Within PBE+D3(BJ), the (010) surface plane of ordered Sn$_{0.5}$Si$_{0.5}$O$_2$ [Cmmm, no. 65] (d$_{slab}$ = 13.0 Å) is found to have a theoretical VBM–CBM gap of 1.29 eV.
α-Sr2VO4 [I4/mmm] was studied in PBE, where its theoretical VBM–CBM gap equals 0.00 eV. When Sr2VO4 (I4/mmm) is measured, the band gap is 0.2 eV (film, optical conductivity).
The (11$\bar{2}$0) surface plane of GaAlBAs$_3$ [P3m1, no. 156] (d$_{slab}$ = 9.6 Å) was studied in HSE06@PBE, where its theoretical VBM–CBM gap equals 1.20 eV.
A sheet of WSTe [R3m, no. 160] (1-layer-thick film) was studied in HSEsol, where its theoretical VBM–CBM gap equals 1.85 eV.
Within HSE06@PBE, CsRbAl$_2$As$_2$O$_7$ [Imm2, no. 44] is found to have a theoretical VBM–CBM gap of 4.90 eV.
Within rev-vdW-DF2, Tl3As5O9 [P31m] is found to have a theoretical VBM–CBM gap of 2.75 eV.
The (11-20) surface of Hg2Zn2S3Se [P3m1] (10.2 Å film) was studied in PBE, where its theoretical VBM–CBM gap equals 1.15 eV.
Ag2GeO3 [Pmmn] was studied in PBEsol, where its theoretical VBM–CBM gap equals 0.00 eV. As measured, Ag2GeO3 (phase not stated) has a band gap of 1.8 eV.